[DFT (PBEsol)] WMoAgAl9 in P312, trigonal: lowest Γ-point phonon frequency excluding acoustic modes (imaginary reported as negative) = 92.27 cm^-1
[DFT (LDA)] CdGaBiSe in R3m: lowest Γ-point phonon frequency excluding acoustic modes (imaginary reported as negative) = 34.01 cm^-1
[hybrid DFT (HSE06)] ordered Cd0.5Hg0.5S in R3m, rhombohedral, pressurized to 1.5 GPa: lowest Γ-point phonon frequency excluding acoustic modes (imaginary reported as negative) = 23.49 cm^-1
[PET-OMAD-S (machine-learned potential)] CaAuSb in P63mc: lowest Γ-point phonon frequency excluding acoustic modes (imaginary reported as negative) = 52.22 cm^-1
[hybrid DFT (HSE06)] V3Cu2 in I4/mmm, tetragonal: lowest Γ-point phonon frequency excluding acoustic modes (imaginary reported as negative) = 116.8 cm^-1
[DFT (LDA)] Ag2HgGeS2Te2 in C2, monoclinic: lowest Γ-point phonon frequency excluding acoustic modes (imaginary reported as negative) = 25.91 cm^-1
[PET-OMat-S (machine-learned potential)] Al2CO in P-4m2, tetragonal: lowest Γ-point phonon frequency excluding acoustic modes (imaginary reported as negative) = 299.9 cm^-1, Tr(κL)/3 at 300 K = 45.90 W/mK, κL perpendicular to c at 300 K = 51.83 W/mK, c-axis component of the lattice thermal conductivity tensor at 300 K = 34.05 W/mK, average κL at 300 K (isotopically pure) = 45.98 W/mK
[PET-MAD-S 1.6 (machine-learned potential)] Si6GeSn5 in P3m1, trigonal: lowest Γ-point phonon frequency excluding acoustic modes (imaginary reported as negative) = 33.71 cm^-1
[DFT (PBEsol)] Al3PAs2 in Pmm2, orthorhombic: lowest Γ-point phonon frequency excluding acoustic modes (imaginary reported as negative) = 68.45 cm^-1
[PET-OMat-S (machine-learned potential)] L12 Pt3Ge in Pm-3m: lowest Γ-point phonon frequency excluding acoustic modes (imaginary reported as negative) = 37.61 cm^-1
[DFT (PBEsol)] MgCdZnS3 in R3m, rhombohedral, -2% [11-20] uniaxial strain: lowest Γ-point phonon frequency excluding acoustic modes (imaginary reported as negative) = 42.31 cm^-1, relative permittivity εr (electronic contribution, averaged over directions) = 5.429, n∞ (orientational average) = 2.330
[vdW-DF-cx] TiCl4 in I-42m: lowest Γ-point phonon frequency excluding acoustic modes (imaginary reported as negative) = 61.81 cm^-1
[PET-OMat-S (machine-learned potential)] YIn4As5 in I-4m2, tetragonal: lowest Γ-point phonon frequency excluding acoustic modes (imaginary reported as negative) = 27.90 cm^-1
[DFT (LDA)] H in I4/mmm, at 2 GPa: lowest Γ-point phonon frequency excluding acoustic modes (imaginary reported as negative) = 258.0 cm^-1
[DFT (r2SCAN)] CoPt3 in Pm-3m: lowest Γ-point phonon frequency excluding acoustic modes (imaginary reported as negative) = 112.5 cm^-1
[DFT (r2SCAN)] CaCdAl8O14 in C2, monoclinic, -0.75% [010] uniaxial strain: lowest Γ-point phonon frequency excluding acoustic modes (imaginary reported as negative) = 100.7 cm^-1, relative permittivity εr (electronic contribution, averaged over directions) = 2.777, n∞ (orientational average) = 1.666
[r2SCAN+D3(BJ)] Cd2Al2Se5 in P-3m1, trigonal: lowest Γ-point phonon frequency excluding acoustic modes (imaginary reported as negative) = 34.83 cm^-1
[rVV10] InAl2S3 in C2/m, monoclinic: lowest Γ-point phonon frequency excluding acoustic modes (imaginary reported as negative) = 56.65 cm^-1
[DFT (PBEsol)] CaZn2P2 in P-3m1, trigonal, +3% isotropic strain within the (0001) plane: lowest Γ-point phonon frequency excluding acoustic modes (imaginary reported as negative) = 83.93 cm^-1, Tr(κL)/3 at 300 K = 5.050 W/mK, κL perpendicular to c at 300 K = 5.575 W/mK, c-axis component of the lattice thermal conductivity tensor at 300 K = 3.998 W/mK, average κL at 300 K (isotopically pure) = 5.187 W/mK; vs observed: unstrained CaZn2P2 (P-3m1): thermal conductivity 3.3 W/(m K) (295 K, experimental lattice thermal conductivity)
[r2SCAN+D3(BJ)] Al2S2ClBr in Cm, +2.4% biaxial strain in the (010) plane: lowest Γ-point phonon frequency excluding acoustic modes (imaginary reported as negative) = 51.65 cm^-1
[SevenNet-0 (machine-learned potential)] Mg3Sc4Ru in P4/mmm, tetragonal (remark: doubtful: it relaxed to a cell whose proportions differ from the given one's by over 8%): lowest Γ-point phonon frequency excluding acoustic modes (imaginary reported as negative) = 58.22 cm^-1
[hybrid DFT (HSE06)] LaPtIn3 in I4mm, tetragonal, -2% isotropic strain within the (001) plane: lowest Γ-point phonon frequency excluding acoustic modes (imaginary reported as negative) = 37.44 cm^-1
[DFT (PBEsol)] ordered In0.5Ga0.25Al0.25N in P3m1, trigonal: lowest Γ-point phonon frequency excluding acoustic modes (imaginary reported as negative) = 64.45 cm^-1, Tr(κL)/3 at 300 K = 53.12 W/mK, κL perpendicular to c at 300 K = 63.02 W/mK, c-axis component of the lattice thermal conductivity tensor at 300 K = 33.32 W/mK, average κL at 300 K (isotopically pure) = 53.99 W/mK
[r2SCAN+rVV10] ZrGeS3Te in P3m1, on the lattice of ZrSnS3Te: lowest Γ-point phonon frequency excluding acoustic modes (imaginary reported as negative) = 21.08 cm^-1